DFT results

## Sn2CGe [P-4m2], at 6 GPa
DFT-LDA results
lowest zone-center optical phonon frequency (negative if imaginary): 76.30 1/cm

## rhombohedral ordered GaSe0.75S0.25 [R3m], +0.8% biaxial strain in the (0001) plane
PET-OMat-S+D3(BJ) (machine-learned potential) results
average volume per atom: 24 Å³/atom

## hexagonal CdPbSSe [P-6m2], at 1.5 GPa
PBE+D3(BJ) results
a: 4.703 Å
c-axis lattice parameter: 12.73 Å
ρ: 5.865 g cm⁻³
mean nearest-neighbour distance: 2.653 Å
min. S–1NN distance: 2.584 Å
maximum distance from S to its first-shell neighbors: 2.717 Å

## β-silicon nitride [P63/m], started as P63
DFT (PBEsol) results
average volume per atom: 10 Å³/atom
measured: volume 10.40 Å³/atom (295 K, diffraction)